First-principles data

beta-lead fluoride, 10 GPa / PBE0@PBE / calculated energy band gap 6.29 eV; vs lab value: PbF2 (cubic, Fm-3m) at ambient pressure: band gap 5.0 eV
Au3CsS2 in P-3m1 / PET-OMAD-S (machine-learned potential) / mean atomic volume 28.7 Å³/atom; vs lab value: volume 28.11 Å³/atom (diffraction)
C2Hf2NZr in P3m1 / GGA-PBEsol / single-crystal elastic constant C33 490.8 GPa / single-crystal elastic constant C44 205.8 GPa / free-carrier plasma energy averaged over all directions 5.367 eV / free-carrier plasma energy in the ab plane 5.762 eV / intraband plasma frequency ωp (E ∥ c) 4.473 eV / directionally averaged resistivity–mean free path product 15.31 10⁻¹⁶ Ω m²
MgTiB4 in Pmmm / LDA (remark: doubtful: it includes the strain energy of another functional's geometry) / ΔH_mix relative to MgB2 (P6/mmm) and TiB2 (P6/mmm) 75.14 meV atom⁻¹
N2NbTi in P-6m2 / r²SCAN / B0 299 GPa
NiRu2Al3 in P-3m1 / GGA-PBEsol / DOS within ~0.4 eV of EF 0.268 states/eV per atom / Hill-averaged shear modulus GH 119.3 GPa / Young's modulus E in the Hill approximation 299.8 GPa / maximum zone-centre vibrational frequency of the computational cell 362.7 cm⁻¹ / ΔH_mix relative to RuAl (Pm-3m) and NiAl (Pm-3m) -57.78 meV atom⁻¹ / VRH Poisson's ratio 0.257
galena (lead sulfide), Pmmn before relaxation / LDA / formation enthalpy -0.64 eV per atom; vs lab value: formation enthalpy -100.4 kJ/mol (298 K)
zincblende lithium iodide / PBEsol+SOC (remark: doubtful: it includes the strain energy of another functional's geometry) / formation enthalpy -1.35 eV per atom; vs lab value: LiI (NaCl type, Fm-3m): formation enthalpy -64.6 kcal/mol (298 K)
CPVW in R3m / GGA-PBEsol / single-crystal elastic constant C13 185.1 GPa / single-crystal elastic constant C33 399.2 GPa / single-crystal elastic constant C44 101.3 GPa / free-carrier plasma energy averaged over all directions 4.095 eV / free-carrier plasma energy in the ab plane 4.391 eV / intraband plasma frequency ωp (E ∥ c) 3.428 eV
AgAl2Co in Fm-3m / PET-OMat-S (machine-learned potential) / formation enthalpy -0.19 eV per atom
Li8OSe3 in Pm-3m / PBE+D3(BJ) / electron effective mass m* 0.46 m0
zinc-blende ZnS in F-43m / WC / hole effective mass (harmonic mean over directions) 0.353 m0; vs lab value: hole mass 0.59 m_e (zincblende, 300 K)
zincblende cadmium telluride / HSE06@PBE / calculated energy band gap 1.46 eV; vs lab value: band gap 1.43 eV (zincblende, 298 K)
hexagonal close-packed lutetium, biaxial ε∥ = +3%, (0001) plane / r²SCAN / room-temperature resistivity 45.8 μΩ-cm; vs lab value: unstrained Lu (P63/mmc): resistivity 58.2 μΩ cm (polycrystal, 295 K, handbook value)
ScAlN2 in P4/nmm / RPBE / mean atomic volume 10.4 Å³/atom
face-centered cubic silver / GGA-PBEsol / mean atomic volume 16.6 Å³/atom; vs lab value: volume 16.87 Å³/atom (diffraction)
B2 AuMg / TPSS / mean atomic volume 17.7 Å³/atom; vs lab value: volume 17.31 Å³/atom (diffraction)
ordered Ga0.5Al0.5P in R3m / PBE+D3(BJ) / mean atomic volume 20.5 Å³/atom
B2PSb in R3m, biaxial ε∥ = +3%, (0001) plane / GW (G₀W₀@PBE) / calculated energy band gap 1.06 eV
γ-TiAl in P4/mmm, at 5 GPa / EAM (force field) / softest optical mode frequency at q = 0 (negative if unstable) 194.4 cm⁻¹
ordered Cd0.25Zn0.75Se in Cm / GGA-PBEsol / cell parameter a 15.08 Å / cell length b 4.053 Å / c-axis lattice parameter 7.045 Å / volumetric mass density 5.436 g cm⁻³ / mean nearest-neighbor separation 2.466 Å / β (conventional cell) 117.7 deg
ordered TiNb0.5Ta0.5N2 in Cmmm / AM05 / DOS within ~0.2 eV of EF 0.422 states/eV per atom
vanadium in Im-3m / LDA / mean atomic volume 12.7 Å³/atom; vs lab value: volume 13.86 Å³/atom (diffraction)
cubic boron arsenide / PBE+D3 / electron effective mass m* 0.30 m0